Calculated properties

According to r2SCAN+rVV10, In2TiBr6 (P4/mnc, tetragonal) has an energy of formation of -1.1 eV/atom.
At the r2SCAN+rVV10 level, (SCl3)(ICl4) (Cm, monoclinic) shows an energy of formation of -0.3 eV/atom.
According to r2SCAN+rVV10, Na2CuAlP2 (P-4m2, tetragonal) has an energy of formation of -0.6 eV/atom.
According to DFT (r2SCAN), Cs4Ni3AlO8 (P-4, tetragonal) has an energy of formation of -1.6 eV/atom.
According to DFT (r2SCAN), KGeBr3 (P21/m, monoclinic) has an energy of formation of -1.2 eV/atom.
As measured, CsBF4 (Pnma) has a formation enthalpy of -1888 kJ/mol (298.15 K, National Bureau of Standards critical evaluation of thermochemical measurements). According to hybrid DFT (HSE06), CsBF4 (P4/n, tetragonal) has an energy of formation of -3.2 eV/atom.
According to DFT (r2SCAN), NaLi2Au4 (I4/mmm, tetragonal) has an energy of formation of -0.4 eV/atom.
According to DFT (r2SCAN), YMgIr4B4 (F222, orthorhombic) (spin-paired calculation) has an energy of formation of -0.7 eV/atom.
According to DFT (r2SCAN), K2PtSiS4 (I4/mcm, tetragonal) has an energy of formation of -1.1 eV/atom.
At the rev-vdW-DF2 level, AgAuBr4 (I4/mcm, tetragonal) shows an energy of formation of -0.1 eV/atom.
At the DFT (r2SCAN) level, K2Ag3Au3S4 (P-3m1, trigonal) shows an energy of formation of -0.5 eV/atom.
According to DFT (r2SCAN), CuHS (P213, cubic) has an energy of formation of -0.2 eV/atom.
Measurements on MnSe2 (Pa-3) find a formation enthalpy of -180.5 kJ/mol (single crystal, 298.15 K, recalculated from 630-760 K with estimated heat capacity, emf). According to hybrid DFT (HSE06), pyrite-type MnSe2 (Pa-3, cubic) has an energy of formation of -0.7 eV/atom.
At the DFT (r2SCAN) level, Ni2Mn3O8 (C2/m) shows an energy of formation of -1.8 eV/atom.
At the r2SCAN+rVV10 level, Na3Ca3AlAs4 (P63mc) shows an energy of formation of -1.0 eV/atom.
At the r2SCAN+U level, Cr11WO18 (P3, trigonal) shows an energy of formation of -2.3 eV/atom.